Calculations on an O_i^{0} center in MgPbSe6Sn4 (#10) (24-atom cell, chemical potentials of the pure elements) with WC (remark: doubtful: it includes the strain energy of another functional's geometry) yield a formation energy of -0.63 eV.
When unstrained HfTe2 (P-3m1) is measured, a = 3.951, c = 6.658 Å. With rev-vdW-DF2, we obtain for HfTe2 (#164) (biaxially strained by -2.4% in the (0001) plane) a cell parameter a of 3.841 Å and a c lattice constant of 6.783 Å.
With DFT (r2SCAN), we obtain for a Cu_Pd center in PdV5 (#12) (1 out of 4) a DOS within ~0.4 eV of EF of 1.020 states/eV per atom.
Calculations on AlPRu2 (100) (#63) (4.6 Å thick layer) with SOGGA yield a DOS within ~0.2 eV of EF of 0.878 states/eV per atom.